Computed values

Formula, Space group, Case, Method, Remark, Highest Γ-point phonon frequency [1/cm], measured
SrLi2SiTe4, #121, "biaxial ε_∥ = +2.4%, (001) plane", MACE-MPA-0 (machine-learned potential), without LO-TO splitting, 313, -
RuCoGa2, #123, -, GGA-PBEsol, without LO-TO splitting, 286, -
1T-SiTe2, -, "biaxial ε_∥ = +1.2%, (0001) plane", r2SCAN+rVV10, without LO-TO splitting, 330, -
2H-WS2, -, applied [11-20]–[0001] shear of +3.38%, GFN1-xTB (tight binding), doubtful: it relaxed to a cell whose proportions differ from the given one's by over 8%; without LO-TO splitting, 450, "WS2 (P63/mmc): highest zone-centre phonon 438 cm⁻¹ (at 300 K, by infrared reflectance, on a pressed pellet)"